Formula & Symmetry & Theory & Result & measured \\
\hline
platinum sulfide (PtS) & P63/mmc, no. 194 & PBEsol & mass density 11.65 g/cc; mean nearest-neighbour distance 2.534 Å; unit-cell parameter a 3.689 Å; c-axis length 5.493 Å; mean Pt-site bond distance (CN = 8) 2.587 Å & PtS (cooperite, P42/mmc): density = 10.254 g/cm³ (298 K, X-ray diffraction) \\
2H-Si & - & PBEsol & mass density 2.326 g/cc; mean nearest-neighbour distance 2.348 Å; unit-cell parameter a 3.826 Å; c-axis length 6.326 Å; shortest Si–X distance (X any atom) 2.348 Å & a = 3.8, c = 6.28 Å (δ, hP4, metastable, decompressed from β-Si); Si (diamond, Fd-3m): density = 2328 kg/m³ (298 K) \\
MoPt & P-6m2 & PBEsol & mass density 16.12 g/cc; mean nearest-neighbour distance 2.757 Å; unit-cell parameter a 2.779 Å; c-axis length 4.483 Å; mean Pt-site bond distance (CN = 12) 2.768 Å & MoPt (phase not stated): density = 15.7 g/cm³ (approximate) \\
C3Si & P-4m2, no. 115 & PBEsol & mass density 3.349 g/cc; mean nearest-neighbour distance 1.686 Å; unit-cell parameter a 2.785 Å; c-axis length 4.099 Å; mean C-site bond distance (CN = 4) 1.702 Å & - \\
SnNbS3Se & P3m1, no. 156 & PBE+D3(BJ) & mass density 5.079 g/cc; mean nearest-neighbour distance 2.549 Å; unit-cell parameter a 3.546 Å; c-axis length 11.62 Å; mean Nb-site bond distance (CN = 6) 2.511 Å & - \\
SrSc2PbO6 & P4/mmm & PBEsol & mass density 5.837 g/cc; mean nearest-neighbour distance 2.208 Å; unit-cell parameter a 4.086 Å; c-axis length 8.193 Å; mean Pb-site bond distance (CN = 12) 2.932 Å & - \\
γ-Si3N4 & - & LDA & mass density 4.061 g/cc; mean nearest-neighbour distance 1.799 Å; unit-cell parameter a 7.713 Å; mean radius of the first coordination shell around the silicon site 1.847 Å & density = 3.93 g/cm³ (γ, powder, X-ray density, X-ray diffraction), a = 7.8 Å (γ, powder, X-ray diffraction) \\
SiC & P3m1 & PBE & mass density 3.120 g/cc; mean nearest-neighbour distance 1.796 Å; unit-cell parameter a 2.798 Å; c-axis length 9.445 Å; mean C-site bond distance (CN = 4) 1.767 Å & SiC (moissanite, P63mc): density = 3.22 g/cm³ (single crystal) \\
L10 NiFe & - & PBE & mass density 8.362 g/cc; mean nearest-neighbour distance 2.520 Å; unit-cell parameter a 2.520 Å; c-axis length 3.581 Å; shortest Ni–X distance (X any atom) 2.520 Å & a = 2.533, c = 3.582 Å (tetrataenite, X-ray diffraction); NiFe (tetrataenite, P4/mmm): density = 8.28 g/cm³ \\
lanthanum mercury tin oxide (La2HgSnO6) & R-3, no. 148 & PBE & mass density 7.418 g/cc; mean nearest-neighbour distance 2.180 Å; unit-cell parameter a 6.094 Å; c-axis length 14.47 Å; mean Hg-site bond distance (CN = 6) 2.423 Å & - \\
Mg2SnGeO6 & R3 & PBE & mass density 5.217 g/cc; mean nearest-neighbour distance 1.976 Å; unit-cell parameter a 5.180 Å; c-axis length 13.80 Å; mean Mg-site bond distance (CN = 3) 2.047 Å & - \\
FePb2TaO6 & Fm-3m & PBEsol & mass density 9.776 g/cc; mean nearest-neighbour distance 2.153 Å; unit-cell parameter a 7.977 Å; mean Fe-site bond distance (CN = 6) 2.005 Å & - \\
Ni6BSn2 & P-62m, no. 189 & PBE & mass density 8.721 g/cc; mean nearest-neighbour distance 2.282 Å; unit-cell parameter a 6.541 Å; c-axis length 3.085 Å; mean Sn-site bond distance (CN = 9) 2.631 Å & - \\
GeScBiTe4 & Cmme & r2SCAN & mass density 6.256 g/cc; mean nearest-neighbour distance 2.962 Å; unit-cell parameter a 8.546 Å; unit cell dimension b 12.15 Å; c-axis length 8.558 Å & - \\
NbSi2O6 & C222, no. 21 & PBE & mass density 2.705 g/cc; mean nearest-neighbour distance 1.661 Å; unit-cell parameter a 4.812 Å; unit cell dimension b 9.958 Å; c-axis length 6.279 Å; mean Nb-site bond distance (CN = 4) 1.908 Å & - \\
calcium magnesium silver nitride (CaMgAgN) & F-43m, no. 216 & PBEsol & mass density 4.608 g/cc; mean nearest-neighbour distance 2.793 Å; unit-cell parameter a 6.451 Å; mean Ca-site bond distance (CN = 8) 2.793 Å & - \\
zinc tin oxide (ZnSn5O6) & Cm, no. 8 & PBE+D3(BJ) & mass density 6.044 g/cc; mean nearest-neighbour distance 2.141 Å; unit-cell parameter a 10.84 Å; unit cell dimension b 5.432 Å; c-axis length 7.172 Å; conventional unit cell angle β 100.7 deg & - \\
ZrSnP2I2 & Pm & PBE+D3(BJ) & mass density 5.286 g/cc; mean nearest-neighbour distance 2.699 Å; unit-cell parameter a 6.041 Å; unit cell dimension b 3.888 Å; c-axis length 7.032 Å; conventional unit cell angle β 90.91 deg & - \\
NbTiGe2Si2 & F222 & PBE & mass density 6.160 g/cc; mean nearest-neighbour distance 2.595 Å; unit-cell parameter a 4.941 Å; unit cell dimension b 8.541 Å; c-axis length 8.743 Å; mean Nb-site bond distance (CN = 10) 2.764 Å & - \\
Sr2HfZrO6 & I4/m & PBEsol & mass density 6.609 g/cc; mean nearest-neighbour distance 2.173 Å; unit-cell parameter a 5.726 Å; c-axis length 8.291 Å; mean Zr-site bond distance (CN = 6) 2.086 Å & - \\
AlGaBAs3 & P63mc, no. 186 & PBE+D3(BJ) & mass density 5.152 g/cc; mean nearest-neighbour distance 2.303 Å; unit-cell parameter a 3.516 Å; c-axis length 20.00 Å; mean As-site bond distance (CN = 3) 2.363 Å & - \\
AsTaS4 & Cmmm & PBEsol & mass density 5.158 g/cc; mean nearest-neighbour distance 2.430 Å; unit-cell parameter a 8.289 Å; unit cell dimension b 8.447 Å; c-axis length 3.533 Å; mean S-site bond distance (CN = 3) 2.461 Å & - \\
ordered Ti0.5Zr0.5O2 & Cmmm, no. 65 & PBEsol & mass density 4.895 g/cc; mean nearest-neighbour distance 1.982 Å; unit-cell parameter a 6.631 Å; unit cell dimension b 6.697 Å; c-axis length 3.103 Å; mean Ti-site bond distance (CN = 6) 1.976 Å & Ti0.5Zr0.5O2 (orthorhombic, Pbcn): density = 5.15 g/cm³ (theoretical density from unit cell) \\
half-Heusler BiPdCe & - & PBE & mass density 9.338 g/cc; mean nearest-neighbour distance 2.974 Å; unit-cell parameter a 6.868 Å; mean Ce-site bond distance (CN = 4) 2.974 Å & a = 6.818 Å (powder, X-ray diffraction) \\